{"formula": "NaNi3GaO5", "sg": "P21/m", "xc": "r2SCAN", "mean atomic volume [Å³ per atom]": 9.6}
{"formula": "Zr3V2Ge3B", "sg": "P63/mcm", "xc": "r2SCAN", "mean atomic volume [Å³ per atom]": 16.0}
{"formula": "Na2O2", "sg": "Pnma", "xc": "HSE06", "theoretical minimum vertical gap between the valence and conduction bands [eV]": 4.59}
{"formula": "KFeS2", "sg": "C2", "xc": "r2SCAN", "mean atomic volume [Å³ per atom]": 24.8, "experiment": "KFeS2 (C2/c): volume = 24.80 Å³/atom (diffraction)"}